Calculations on MoHfB4 (space group Pmmm) with MACE-MPA-0 (machine-learned potential) yield an isotropic shear modulus μ (Hill approximation) of 186.7 GPa and an E_Hill of 450.6 GPa.

Calculations on Au2AsPO8 (space group C2) with MACE-MPA-0 (machine-learned potential) (remark: doubtful: it relaxed to a cell whose proportions differ from the given one's by over 8%) yield an isotropic shear modulus μ (Hill approximation) of 15.48 GPa, an E_Hill of 39.73 GPa, a Poisson's ratio (Hill) of 0.283, a longitudinal wave speed cL in a polycrystal of 3.095 km s⁻¹, a transverse elastic wave velocity in the polycrystal of 1.702 km s⁻¹ and a Debye temperature from elastic constants of 222.9 K.

Calculations on Ga2PAs (space group P3m1) with SevenNet-0 (machine-learned potential) yield an isotropic shear modulus μ (Hill approximation) of 28.81 GPa, an E_Hill of 75.52 GPa, a C11 of 105.4 GPa, a C12 of 46.83 GPa, a C13 of 44.02 GPa and a C33 of 117.5 GPa.

Calculations on CoPt2NiAl4 (space group I4mm) with PET-OMat-S (machine-learned potential) yield an isotropic shear modulus μ (Hill approximation) of 48.62 GPa, an E_Hill of 132.4 GPa, a C11 of 233.0 GPa, a C12 of 81.71 GPa, a C13 of 158.8 GPa and a C33 of 195.5 GPa.

With DFT (LDA), we obtain for WS2 (space group P63/mmc) an isotropic shear modulus μ (Hill approximation) of 47.94 GPa, an E_Hill of 114.3 GPa, a C11 of 263.3 GPa, a C12 of 56.27 GPa, a C13 of 10.39 GPa and a C33 of 51.26 GPa. As measured, WS2 (P63/mmc) has a Young's modulus of 302.4 GPa (monolayer).

Calculations on PbGe4Se3Te2 (space group R3m) with PET-OMAD-S (machine-learned potential) yield an isotropic shear modulus μ (Hill approximation) of 11.54 GPa, an E_Hill of 31.52 GPa, a C11 of 84.27 GPa, a C12 of 22.38 GPa, a C13 of 28.25 GPa and a C33 of 42.02 GPa.

Calculations on TaW (space group Cmmm) with EAM (force field) yield an isotropic shear modulus μ (Hill approximation) of 104.6 GPa, an E_Hill of 275.0 GPa, a Poisson's ratio (Hill) of 0.315, a longitudinal wave speed cL in a polycrystal of 4.628 km s⁻¹, a transverse elastic wave velocity in the polycrystal of 2.406 km s⁻¹ and a Debye temperature from elastic constants of 313.2 K.

Calculations on AlYN2 (space group P3m1) with PET-OMat-S (machine-learned potential) yield an isotropic shear modulus μ (Hill approximation) of 40.82 GPa, an E_Hill of 110.8 GPa, a C11 of 180.3 GPa, a C12 of 93.96 GPa, a C13 of 103.9 GPa and a C33 of 197.6 GPa.

With PET-MAD-S 1.6 (machine-learned potential), we obtain for GaIn2Lu (space group P4/mmm) an isotropic shear modulus μ (Hill approximation) of 34.06 GPa, an E_Hill of 86.56 GPa, a C11 of 110.6 GPa, a C12 of 40.75 GPa, a C13 of 42.37 GPa and a C33 of 94.92 GPa.

With DFT-r2SCAN, we obtain for R8 Si (space group R-3) (remark: doubtful) an isotropic shear modulus μ (Hill approximation) of 72.30 GPa, an E_Hill of 169.8 GPa, a Poisson's ratio (Hill) of 0.175, a theoretical Vickers hardness (Hv, empirical model) of 10.92 GPa, a longitudinal wave speed cL in a polycrystal of 8.456 km s⁻¹ and a transverse elastic wave velocity in the polycrystal of 5.309 km s⁻¹. In experiments on Si (Fd-3m), the shear modulus is 66.6 GPa (isotropic aggregate from single-crystal elastic constants), the Poisson's ratio is 0.22 (polycrystal, polysilicon), the microindentation hardness is 11.27 GPa, the longitudinal speed of sound is 8.95 km/s (298 K, isotropic average from elastic moduli) and the transverse speed of sound is 5.39 km/s (single crystal). In experiments on Si (phase not stated), the Young's modulus is 160 GPa (polycrystal, microscale structure).

With DFT (LDA), we obtain for CdI2 (space group P42/nmc) an isotropic shear modulus μ (Hill approximation) of 6.74 GPa, an E_Hill of 17.77 GPa, a C11 of 35.89 GPa, a C12 of 6.17 GPa and a C13 of 12.47 GPa. Experimentally, CdI2 (CdI2 type, P-3m1) has a shear modulus of 8.51 GPa (298 K, Hill average of single-crystal elastic constants, Brillouin scattering).

With DFT (LDA), we obtain for SiGe7 (space group P-43m) an isotropic shear modulus μ (Hill approximation) of 57.55 GPa, an E_Hill of 138.2 GPa, a C11 of 134.7 GPa, a C12 of 48.13 GPa and a C44 of 69.64 GPa.

With PET-OMat-S (machine-learned potential), we obtain for VMnAs2 (space group P-3m1) an isotropic shear modulus μ (Hill approximation) of 56.63 GPa, an E_Hill of 143.6 GPa, a C11 of 132.6 GPa, a C12 of 61.09 GPa, a C13 of 102.5 GPa and a C33 of 191.1 GPa.

With GFN1-xTB (tight binding), we obtain for CaF2-type CoSi2 an isotropic shear modulus μ (Hill approximation) of 42.35 GPa, an E_Hill of 117.5 GPa, a C11 of 215.4 GPa, a C12 of 152.9 GPa and a C44 of 51.91 GPa. Experimentally, it has a Young's modulus of 160 GPa, a C11 of 225 GPa (single crystal, 298 K, ultrasonic), a C12 of 138 GPa (single crystal, 298 K, ultrasonic) and a C44 of 84 GPa (single crystal, 298 K, ultrasonic).

Calculations on cubic GeTe (space group Fm-3m) with DFT (LDA) yield an isotropic shear modulus μ (Hill approximation) of 48.81 GPa, an E_Hill of 114.3 GPa, a C11 of 176.8 GPa, a C12 of -1.42 GPa and a C44 of 31.86 GPa. Experimentally, GeTe (R3m) has a shear modulus of 20 GPa (resonant ultrasound spectroscopy at room temperature). Experimentally, GeTe (rhombohedral, R3m) has a Young's modulus of 58.5 GPa (ceramic, 300 K, derived from ultrasonic sound velocities).

Calculations on Ag2CuSn (space group P3m1) with PET-OMat-S (machine-learned potential) yield an isotropic shear modulus μ (Hill approximation) of 9.60 GPa, an E_Hill of 27.64 GPa, a C11 of 84.19 GPa, a C12 of 74.33 GPa, a C13 of 61.08 GPa and a C33 of 122.5 GPa.

With DFT-PBEsol, we obtain for GaIn2N2As (space group Imm2) (remark: doubtful) an isotropic shear modulus μ (Hill approximation) of 47.56 GPa, an E_Hill of 124.4 GPa, a Poisson's ratio (Hill) of 0.308, a theoretical Vickers hardness (Hv, empirical model) of 7.182 GPa, a longitudinal wave speed cL in a polycrystal of 5.171 km s⁻¹ and a transverse elastic wave velocity in the polycrystal of 2.724 km s⁻¹.

With MACE-MPA-0 (machine-learned potential), we obtain for Ag7LiO4 (space group R-3m) an isotropic shear modulus μ (Hill approximation) of 4.63 GPa, an E_Hill of 13.54 GPa, a C11 of 72.39 GPa, a C12 of 65.16 GPa, a C13 of 53.16 GPa and a C33 of 57.98 GPa.

Calculations on orthorhombic PtSi (space group Pnma) with SevenNet-l3i5 (machine-learned potential) yield an isotropic shear modulus μ (Hill approximation) of 31.09 GPa and an E_Hill of 87.45 GPa.

Calculations on NbTaLi2O6 (space group P4/m) with PET-OMat-S (machine-learned potential) yield an isotropic shear modulus μ (Hill approximation) of 97.06 GPa, an E_Hill of 238.0 GPa, a C11 of 235.3 GPa, a C12 of 104.8 GPa, a C13 of 46.15 GPa and a C33 of 465.2 GPa.

With PET-OMat-S (machine-learned potential), we obtain for S (space group P3121) an isotropic shear modulus μ (Hill approximation) of 3.90 GPa, an E_Hill of 9.63 GPa, a C11 of 3.30 GPa, a C12 of 0.89 GPa, a C13 of -0.39 GPa and a C33 of 84.34 GPa. Experiment gives S (Fddd) a Young's modulus of 19.5 GPa. Experiment gives S (orthorhombic, Fddd) a shear modulus of 5.3 GPa (single crystal, 298 K, isotropic aggregate value).

Calculations on MgO (space group F-43m) with DFT-r2SCAN yield an isotropic shear modulus μ (Hill approximation) of 46.35 GPa, an E_Hill of 124.3 GPa, a C11 of 158.3 GPa, a C12 of 115.6 GPa and a C44 of 77.34 GPa. In experiments on MgO (Fm-3m), the shear modulus is 132 GPa (ceramic, 298 K, extrapolated to zero porosity) and the Young's modulus is 294.7 GPa (ceramic, 298 K, density 3.506 g/cm3).

Calculations on SnK2F6 (space group P-3m1) with CHGNet 0.3.0 (machine-learned potential) yield an isotropic shear modulus μ (Hill approximation) of 5.74 GPa, an E_Hill of 15.71 GPa, a C11 of 35.92 GPa, a C12 of 14.91 GPa, a C13 of 12.30 GPa and a C33 of 28.89 GPa.

Calculations on Ru3PdGeSi3 (space group Pm) with SevenNet-l3i5 (machine-learned potential) yield an isotropic shear modulus μ (Hill approximation) of 60.78 GPa and an E_Hill of 163.1 GPa.

Calculations on YKF4 (space group R-3m) with PET-MAD-S 1.6 (machine-learned potential) yield an isotropic shear modulus μ (Hill approximation) of 30.08 GPa, an E_Hill of 76.67 GPa, a C11 of 112.1 GPa, a C12 of 51.45 GPa, a C13 of 29.65 GPa and a C33 of 79.15 GPa.

Calculations on Sn3N4 (space group I-43d) with DFT (LDA) yield an isotropic shear modulus μ (Hill approximation) of 56.75 GPa, an E_Hill of 144.7 GPa, a C11 of 142.3 GPa, a C12 of 89.90 GPa and a C44 of 94.56 GPa. Measurements on Sn3N4 (γ, spinel, Fd-3m) find a shear modulus of 64 GPa (nanoindentation).

With MACE-MPA-0 (machine-learned potential), we obtain for MgCaS2 (space group R-3m) (constrained to the SrMgS2 lattice) an isotropic shear modulus μ (Hill approximation) of 26.54 GPa, an E_Hill of 65.53 GPa, a C11 of 80.94 GPa, a C12 of 25.65 GPa, a C13 of 15.51 GPa and a C33 of 95.21 GPa.

With PET-MAD-S 1.6 (machine-learned potential), we obtain for TiZr2HfN4 (space group Cmme) an isotropic shear modulus μ (Hill approximation) of 135.1 GPa, an E_Hill of 336.6 GPa, a highest phonon frequency at q = 0 for the cell used in the calculation of 563.0 cm⁻¹ and an E − E(I4/mmm ordering) of -5.975 meV per atom.

With SevenNet-0 (machine-learned potential), we obtain for VHfO4 (space group Pc) an isotropic shear modulus μ (Hill approximation) of 63.32 GPa, an E_Hill of 170.9 GPa, a Poisson's ratio (Hill) of 0.350, a longitudinal wave speed cL in a polycrystal of 6.094 km s⁻¹, a transverse elastic wave velocity in the polycrystal of 2.930 km s⁻¹ and a Debye temperature from elastic constants of 440.8 K.

With PET-OMAD-S (machine-learned potential), we obtain for Mo3WN4 (space group C2/m) an isotropic shear modulus μ (Hill approximation) of 200.4 GPa and an E_Hill of 504.4 GPa.

Calculations on Cd3S2Se (space group C2) with MACE-MPA-0+D3(BJ) (machine-learned potential) (remark: doubtful) yield an isotropic shear modulus μ (Hill approximation) of 32.26 GPa, an E_Hill of 84.77 GPa, a Poisson's ratio (Hill) of 0.314, a longitudinal wave speed cL in a polycrystal of 4.323 km s⁻¹, a transverse elastic wave velocity in the polycrystal of 2.252 km s⁻¹ and a Debye temperature from elastic constants of 272.4 K.

With PET-OMat-S (machine-learned potential), we obtain for NiMgO2 (space group C2/m) an isotropic shear modulus μ (Hill approximation) of 98.28 GPa and an E_Hill of 245.5 GPa.